Simulation summary

DFT (r2SCAN) gives Ag2ZnAlTe4 (C2) a density of states within about 0.4 eV of the Fermi level of 0.516 states/eV per atom.
DFT-LDA gives hexagonal Zr$_{6}$CuBi$_{2}$ (P-62m) a density of states within about 0.4 eV of the Fermi level of 0.898 states/eV per atom.
r2SCAN+SOC predicts that Sn substituting for Sb in Sr2Pd4P3Sb (P-4m2) (1 in 4) has a density of states within about 0.4 eV of the Fermi level of 0.479 states/eV per atom.
As measured, TiAu (Pmma) has an ordered moment of 0.15 μB (orthorhombic Pmma, for Ti, neutron diffraction). PBEsol+SOC predicts that B19 TiAu martensite has a density of states within about 0.4 eV of the Fermi level of 1.006 states/eV per atom, a largest spin moment on one atom of 0.679 μB and a largest orbital moment on one atom, in size of 0.002 μB.
DFT (PBEsol) predicts that a neutral nitrogen interstitial in rhombohedral Y$_{3}$N$_{2}$ (R-3m) (periodic cell with 35 atoms) has a density of states within about 0.4 eV of the Fermi level of 0.522 states/eV per atom.
hybrid DFT (HSE06) gives substitutional nickel on the gold site in β-Ti$_{3}$Au (Pm-3n) (with 12.5% nickel) a density of states within about 0.4 eV of the Fermi level of 0.706 states/eV per atom.
DFT (r2SCAN) gives Bi substituting for Co in Co2C (Pnnm) (1 in 16) a density of states within about 0.4 eV of the Fermi level of 0.857 states/eV per atom.
HSE03 gives substitutional germanium on the silicon site (site 3 of 7) in trigonal MoSi$_{7}$C$_{8}$ (P3m1) (with 14.3% germanium) a density of states within about 0.4 eV of the Fermi level of 0.090 states/eV per atom.
TASK predicts that substitutional antimony on the tellurium site (next to 3 Ta) in trigonal TaW$_{3}$Se$_{6}$Te$_{2}$ (P3m1) (1 out of 6) has a density of states within about 0.4 eV of the Fermi level of 0.201 states/eV per atom.
DFT (r2SCAN) gives triclinic Ba$_{9}$In$_{4}$N (P-1) a density of states within about 0.4 eV of the Fermi level of 0.966 states/eV per atom.
DFT (r2SCAN) gives Ag substituting for Ni in CoPt4Ni4 (I4/mmm) (1 in 12) a density of states within about 0.4 eV of the Fermi level of 0.961 states/eV per atom, a spin polarisation near the Fermi level of -58.22 %, a net spin moment of the cell of 19.75 μB and a largest spin moment on one atom of 2.162 μB.
r2SCAN+rVV10 gives a neutral aluminum-on-scandium antisite defect in tetragonal CaScPt$_{2}$Al (I-4m2) (periodic cell with 25 atoms) a density of states within about 0.4 eV of the Fermi level of 0.497 states/eV per atom.
vdW-DF3-opt2 gives substitutional zinc on the aluminum site in rhombohedral BaPd$_{2}$Al (R-3m) (1 out of 8) a density of states within about 0.4 eV of the Fermi level of 0.442 states/eV per atom.
DFT (r2SCAN) gives Sc3PdGa5 (P-62m) a density of states within about 0.4 eV of the Fermi level of 0.265 states/eV per atom.
DFT (PBEsol) gives a neutral palladium interstitial in tetragonal PdTl$_{2}$F$_{5}$ (P4/mmm) (periodic cell with 32 atoms) a density of states within about 0.4 eV of the Fermi level of 0.234 states/eV per atom.
optB86b-vdW gives cubic MoAl$_{12}$ (Im-3) (remark: doubtful) a density of states within about 0.4 eV of the Fermi level of 0.323 states/eV per atom.